Calculated properties

When Ta2VMn (space group P2/m) is calculated with DFT-LDA, the volume is 14.3 Å^3/atom.
We ran DFT (PBE) on Fe3CuSbP (space group Pmc2_1) and found that its volume is 13.5 Å^3/atom.
We ran DFT (PBE) on LaMnCo (space group Imma) and found that its volume is 17.3 Å^3/atom.
We ran PET-OMAD-S (machine-learned potential) on CoNiB2 (space group P2_1/m) (-1.6% uniaxial strain along [001]) and found that its volume is 7.7 Å^3/atom.
We ran DFT (PBEsol) on Zn2SeTe (space group P3m1) (+1% biaxial strain in the (0001) plane) and found that its volume is 25.4 Å^3/atom.
When rock-salt YSe (space group Fm-3m) (+1.2% biaxial strain in the (001) plane) is calculated with MACE-MPA-0 (machine-learned potential), the volume is 24.6 Å^3/atom. Experimentally, unstrained YSe (Fm-3m) has a volume of 23.76 Å³/atom (diffraction).
We ran PET-MAD-S 1.6 (machine-learned potential) on Sb2O3 (space group Fdd2) and found that its volume is 21.6 Å^3/atom. Experiment gives Sb2O3 (Fd-3m) a volume of 17.17 Å³/atom (diffraction).
We ran DFT (PBEsol) on fluorite-type CoSi2 (-0.8% biaxial strain in the (001) plane) and found that its volume is 12.4 Å^3/atom. In the lab, unstrained CoSi2 (Fm-3m) shows a volume of 12.87 Å³/atom (diffraction).
When PbGa4Te7 (space group P-3m1) (-4.5% biaxial strain in the (0001) plane) is calculated with PBE+D3(BJ), the volume is 26.3 Å^3/atom.
When SnSiGe2 (space group R3m) (+1% biaxial strain in the (0001) plane) is calculated with GFN1-xTB (tight binding), the volume is 25.7 Å^3/atom.
We ran DFT (PBEsol) on PtGe2 (space group Pnnm) and found that its volume is 17.4 Å^3/atom. As measured, it has a volume of 17.39 Å³/atom (diffraction).
We ran MS2 on TiMo2Si2C5 (space group R3m) and found that its volume is 11.8 Å^3/atom.